Computed values

Co₃Pd (space group P6̄m2) by WC → orbital moment m_orb of the most strongly magnetic element 0.100 Bohr magnetons
ordered Mg₀.₅Cd₀.₅B₂ (space group Cm) by GGA-PBEsol → average volume per atom 10.1 Å3/atom
Mo₅Cr₃ (space group P4/mmm) by PET-OMat-S (machine-learned potential) → min. optical phonon freq. at Γ (imag. as negative) 75.63 cm⁻¹
PdTe₂ (space group Pa3̄), 4 GPa by GGA-PBEsol → average volume per atom 22.7 Å3/atom; vs experimental value: PdTe2 (P-3m1) at ambient pressure: volume 23.90 Å³/atom (113 K, diffraction)
ordered Cs₀.₅Rb₀.₅Cu₂Cl₂I (space group Pm) by SG4 → formation energy from the elements -0.88 eV/atom
Sr6AsP2At3 (space group C2/m), +2% uniaxial strain along [100] by SCAN (remark: doubtful) → reciprocal of the direction-averaged inverse hole effective mass 0.809 m0
ScInS₂ (space group P3̄m1) by PET-MAD-S 1.6 (machine-learned potential) → formation energy from the elements -1.50 eV/atom
VW₃ (space group Immm) by PBEsol+DMFT → calculated E_gap 0.00 eV
Ti₃Nb₃C₄ (space group P3m1) by GGA-PBEsol → average volume per atom 12.6 Å3/atom
MnPd₈ (space group I4/mmm), magnetic ordering: ferromagnetic by DFT-LDA (remark: doubtful: it includes the strain energy of another functional's geometry) → formation energy from the elements -0.04 eV/atom
MnNi₅ (space group P6̄2m), -2.25% (0001) biaxial strain, out-of-plane dimension fixed by HSE → DOS near EF (about ±0.2 eV) 0.350 states/eV per atom, spin polarisation near the Fermi level -40.26 %, largest on-site spin moment 3.965 Bohr magnetons
BiS2 (space group C2/m) by rev-vdW-DF2 → calculated E_gap 0.97 eV; vs experimental value: optical gap 1.1 eV (at an unstated temperature, by UV-Vis-NIR spectroscopy)